First-principles data

At the r2SCAN meta-GGA level, MgIrF6 (space group R-3, #148) (remark: the magnetic order is undecided) shows a total magnetic moment per atom of 0.1 μ_B/atom. According to HSE06 hybrid DFT, Cs4Pd(PO4)2 (space group P-1, #2) has a total magnetic moment per atom of 0.0 μ_B/atom. At the HSE06 with spin-orbit coupling level, Tl2SnSb2S6 (space group P-3, #147) shows a minimum direct gap minus fundamental gap from HSE06 with spin-orbit coupling of 0.16 eV and a decrease in the HSE06 bandgap on including SOC of 0.03 eV. At the AFQMC on the volume (with the RPA's size correction) level, cubic ZnZrF6 shows a bulk modulus from auxiliary-field quantum Monte Carlo of 93.7 GPa, an AFQMC equilibrium volume of 16.23 Å³ per atom and an auxiliary-field quantum Monte Carlo correction to the volume of -0.6 %. At the r2SCAN meta-GGA level, ScCu3Ga2 (space group P6_3/mmc, #194) shows an atomic volume of 14 Å³ per atom. According to r²SCAN+rVV10, CrVSe2Cl2 (space group Pmm2, #25) has a mass per unit volume of 4.26 g/cm³, an E_compound − E_competing phases of 53 meV per atom and a cohesive energy Ec of 3.99 eV/atom. According to r2SCAN meta-GGA, TiV3 (space group P4/nmm, #129) has an E_form of 0.0 eV/atom. At the r2SCAN meta-GGA level, Mn5Os3 (space group Cmmm) shows a largest site-resolved magnetic moment of 3.42 μB, a saturation magnetisation μ_0M_s of 0.35 T, a modulus of the electron spin polarization P(EF) of 19 % and a ferromagnetic stabilization energy relative to the lowest competing magnetic order of -197 meV per magnetic atom. According to HSE06 hybrid DFT, AlGeSe3 (space group R-3, #148) has a theoretical electronic band gap of 2.0 eV. According to r2SCAN meta-GGA, LuBi3O6 (space group R-3) has a B0 of 60 GPa. According to the RPA on formation and cohesion (on r²SCAN's orbitals), IrB3 (space group P6_3/mmc, #194) has a cohesive energy E_coh from ACFDT-RPA of 5.98 eV/atom and a RPA formation energy of 0.026 eV/atom. According to r2SCAN meta-GGA, FeNi4Zn3 (space group P4/mmm, #123) (remark: the magnetic order is undecided) has a total magnetic moment per atom of 0.0 μ_B/atom. According to r2SCAN meta-GGA, the Th2B2C3 (1 2 1) surface (space group Pnnm, #58) has a γ_surf of 1.2 J/m2. At the diffusion Monte Carlo on cohesion (with LDA's fixed nodes) level, Li4P2O7 (space group P-1, #2) shows a DMC cohesive energy of 5.10 eV/atom. At the the RPA on the volume (on r²SCAN's orbitals) level, B2 ScRu (space group Pm-3m, #221) shows a V0 (RPA) of 16.39 Å³ per atom. As measured, it has a volume of 16.43 Å³/atom (diffraction). At the r2SCAN meta-GGA level, Co2ZnGe (space group Fm-3m) shows a total magnetic moment per atom of 0.0 μ_B/atom.